First-principles data

Within PET-OMAD-S (machine-learned potential), TeP2 (P63/mmc) (on the lattice of WP2) (remark: without LO-TO splitting) is found to have a highest optical phonon frequency at Γ of 739 cm⁻¹.
Ti3CN2 (P-3m1) (+1.5% biaxial strain in the (0001) plane, other dimensions held) was studied in GFN1-xTB (tight binding) (remark: without LO-TO splitting), where its highest optical phonon frequency at Γ equals 473 cm⁻¹.
Within DFT-LDA, La2O3 (P-3m1) (-2.4% biaxial strain in the (10-10) plane) (remark: without LO-TO splitting) is found to have a highest optical phonon frequency at Γ of 457 cm⁻¹. When unstrained La2O3 (P-3m1) is measured, the highest zone-centre phonon is 408 cm⁻¹ (single crystal, Raman spectroscopy).
Within GFN1-xTB (tight binding), 2H-GaAs (on the lattice of AlAs) (remark: without LO-TO splitting) is found to have a highest optical phonon frequency at Γ of 265 cm⁻¹. In the lab, GaAs (P63mc) shows a highest zone-centre phonon of 267 cm⁻¹ (nanostructure, Raman scattering at room temperature).
Within DFT (PBEsol), BiScO3 (R-3c) (remark: without LO-TO splitting) is found to have a highest optical phonon frequency at Γ of 673 cm⁻¹.
Within DFT (PBE), ordered In0.5Al0.5Sb (P-4m2) (-2.25% biaxial strain in the (001) plane) (remark: without LO-TO splitting) is found to have a highest optical phonon frequency at Γ of 312 cm⁻¹.
α-LiIO3 was studied in DFT (PBEsol) (remark: without LO-TO splitting), where its highest optical phonon frequency at Γ equals 777 cm⁻¹. When it is measured, the highest zone-centre phonon is 848 cm⁻¹ (single crystal, E1 polar mode, Raman).
Within SevenNet-l3i5 (machine-learned potential), Cu4ScGa3O8 (P-3m1) (remark: without LO-TO splitting) is found to have a highest optical phonon frequency at Γ of 723 cm⁻¹.
HfGeSi2O8 (Cmm2) was studied in DFT (PBEsol) (remark: without LO-TO splitting), where its highest optical phonon frequency at Γ equals 887 cm⁻¹.
CdSnN2 (R3m) (on the lattice of ZnSnN2) was studied in MACE-MPA-0 (machine-learned potential) (remark: without LO-TO splitting), where its highest optical phonon frequency at Γ equals 713 cm⁻¹.
Within DFT (PBEsol), InGa5As6 (P3m1) (-2% uniaxial strain along [0001]) (remark: without LO-TO splitting) is found to have a highest optical phonon frequency at Γ of 275 cm⁻¹.
double perovskite Cs2CuBiCl6 (at 4 GPa) was studied in DFT (PBEsol) (remark: without LO-TO splitting), where its highest optical phonon frequency at Γ equals 319 cm⁻¹.
Within DFT (PBE), CsCl-type RbI (Pm-3m) (remark: without LO-TO splitting) is found to have a highest optical phonon frequency at Γ of 55 cm⁻¹. In the lab, RbI (Fm-3m) shows a highest zone-centre phonon of 76 cm⁻¹ (film, far-infrared transmission).
Within SevenNet-0 (machine-learned potential), BaZrTi2O7 (Imma) (remark: without LO-TO splitting) is found to have a highest optical phonon frequency at Γ of 883 cm⁻¹.
Within PBE+D3(BJ), Sn4C3Ge (P-4m2) (remark: without LO-TO splitting) is found to have a highest optical phonon frequency at Γ of 555 cm⁻¹.
HfTiCN (P4/mmm) (on the lattice of HfZrCN) was studied in DFT (PBEsol) (remark: without LO-TO splitting), where its highest optical phonon frequency at Γ equals 564 cm⁻¹.